Computed values

PW91 gives Ti2CaSrO6 in P4mm, #99 ((001)-plane biaxial strain: +3.6%) a calculated band-gap energy of 1.73 eV. r²SCAN gives NbCrS4 in Cmmm, #65 (collinear AFM, moments changing sign from one (010) plane to the next) a net magnetization of 0.00 Bohr magnetons per atom. rev-vdW-DF2 gives Zr2SnCGe2 in P3m1, #156 an atomic volume of 21.8 Å³ per atom. GGA-PBEsol predicts that an isolated sheet of InSbTe3 (+2% equibiaxial in-plane strain) (remark: doubtful) has an ionization energy of 5.03 eV. HSE06@PBE gives Al2Se3 in R-3c, #167 (same cell size and shape as Al2S3) a calculated lowest direct bandgap of 2.823 eV. As measured, unstrained Al2Se3 (wurtzite, P63mc) has a band gap of 3.1 eV (298 K). GGA-PBEsol predicts that cubic ReO3 in Pm-3m (+2% uniaxial strain along [001], other dimensions held) has a Fermi-surface average of v_F of 8.420 10⁵ m/s, an E(ε) − E(0) of 9.768 meV per atom and a uniaxial stress (+ tensile, − compressive) of 11.84 GPa. PBE+U gives CdGdCsSe3 in Cmcm, #63 a formation energy of -1.60 eV per atom. PET-OMAD-S (machine-learned potential) predicts that Ga2Te3 in R-3m, #166 (remark: doubtful: it includes the strain energy of another functional's geometry) has a formation energy of -0.19 eV per atom. Experimentally, Ga2Te3 (α, F-43m) has a formation enthalpy of -239 kJ/mol. GGA-PBEsol gives PbHgSTe in P4/mmm an average DOS within approximately ±0.2 eV of the Fermi level of 0.351 states/eV per atom and a Fermi-surface average of v_F of 6.665 10⁵ m/s. GGA-PBE predicts that GaIn3As4 in P-43m, #215 has an atomic volume of 28.1 Å³ per atom. revPBE predicts that CsCl-type HgCa in Pm-3m, #221 has an average DOS within approximately ±0.2 eV of the Fermi level of 0.557 states/eV per atom, a Fermi-surface average of v_F of 7.843 10⁵ m/s, a Drude plasma energy ħω_p averaged over directions of 6.459 eV and a product of resistivity and electron mean free path, averaged over directions of 10.68 10⁻¹⁶ Ω m². r²SCAN gives simple cubic Sn (remark: doubtful) an average DOS within approximately ±0.2 eV of the Fermi level of 0.550 states/eV per atom and a Fermi-surface average of v_F of 13.61 10⁵ m/s. GGA-PBE predicts that GeCuPF in P4/mmm, #123 (same cell size and shape as SnCuPF) has a θ_D from the mean sound velocity of 291.0 K. PET-OMAD-S (machine-learned potential) predicts that CuNaTe in P4/nmm, #129 has a min. optical phonon freq. at Γ (imag. as negative) of -31.18 cm⁻¹. GFN1-xTB (tight binding) predicts that rutile TiO2 in P4_2/mnm, #136 (under uniaxial strain of -2.4% in the [001] direction) has a hole effective mass (harmonic mean over directions) of 0.904 m0, an E(ε) − E(0) of 4.633 meV per atom and a uniaxial stress (+ tensile, − compressive) of -6.829 GPa. As measured, unstrained TiO2 (anatase, I41/amd) has a hole mass of 0.8 m_e. GGA-PBE predicts that Cd3SeTe2 in P3m1, #156 has a VRH shear modulus G of 13.64 GPa, a Hill-averaged Young's modulus of 36.53 GPa, an elastic tensor component C11 of 59.47 GPa, an elastic tensor component C12 of 28.44 GPa and an elastic tensor component C13 of 25.42 GPa. PET-OMat-S+D3(BJ) (machine-learned potential) predicts that MoSSe in P-6m2, #187 ((0001)-plane biaxial strain: -2.25%) has an E(ε) − E(0) of 14.41 meV per atom and a mean biaxial stress (tension positive) of -5.718 GPa. GGA-PBEsol gives Ga8P7As in R3 (-2% biaxial strain in the (0001) plane) a strain perpendicular to the (0001) plane of 1.099 %. DFT-LDA gives Ge7Sn in P3m1, #156 ((0001)-plane biaxial strain: +2%) an E(ε) − E(0) of 8.350 meV per atom and a mean biaxial stress (tension positive) of 2.805 GPa. r2SCAN+rVV10+SOC gives Ga3InS4 in P3m1, #156 an atomic volume of 22.6 Å³ per atom. GGA-PBEsol predicts that Ni3Pt3Fe2 in Pmm2, #25 (+2.4% (001) biaxial strain, out-of-plane dimension fixed) has an average nearest-neighbor distance of 2.521 Å, a shortest Pt–neighbor distance in the first coordination shell of 2.482 Å and a longest Pt bond length in the first coordination shell of 2.758 Å. MACE-MPA-0 (machine-learned potential) predicts that Ga3PSb2 in Imm2, #44 ((010)-plane biaxial strain: -3.6%) has an atomic volume of 25.1 Å³ per atom. GGA-PBE predicts that CsCuBr3 in C2221 (-1% biaxial strain in the (010) plane) has a calculated band-gap energy of 0.25 eV. As measured, unstrained CsCuBr3 (orthorhombic, face-sharing octahedral dimers, C2221) has a band gap of 1.8 eV (powder, 300 K, diffuse reflectance UV-Vis). GGA-PBEsol gives Sr2N in R-3m, #166 a formation energy of -0.65 eV per atom. optB88-vdW gives t-HfO2 ((001)-plane biaxial strain: +1%) an E(ε) − E(0) of 3.809 meV per atom and a mean biaxial stress (tension positive) of 5.633 GPa. GGA-PBE predicts that B5AlN3Sb3 in Pm, #6 has a first-shell ⟨d⟩ at the B site of 2.046 Å. GGA-PBE gives Sc2H3P3O9 in P6_3/m, #176 ((0001)-plane biaxial strain: -1.5%) an atomic volume of 14.1 Å³ per atom. When unstrained Sc2H3P3O9 (P63/m) is measured, the volume is 13.52 Å³/atom (293 K, diffraction). GGA-PBEsol predicts that NiAs-type TiAs in P6_3/mmc, #194 ((0001)-plane biaxial strain: +1.6%) has an average DOS within approximately ±0.2 eV of the Fermi level of 0.782 states/eV per atom, a Fermi-surface average of v_F of 3.004 10⁵ m/s, an E(ε) − E(0) of 3.235 meV per atom and a mean biaxial stress (tension positive) of 2.379 GPa. revTPSS predicts that Rh2YSi2 in I4/mmm, #139 (under an applied pressure of 2 GPa) has an atomic volume of 15.8 Å³ per atom. GGA-PBE predicts that CoPd3Si8 in Cmmm has an average DOS within approximately ±0.4 eV of the Fermi level of 0.272 states/eV per atom. SevenNet-0 (machine-learned potential) predicts that PbLi2SiO4 in Pmmm, #47 (remark: doubtful: it includes the strain energy of another functional's geometry) has a formation energy of -1.71 eV per atom. r²SCAN gives WVC2 in Pmm2, #25 a formation energy of -0.17 eV per atom.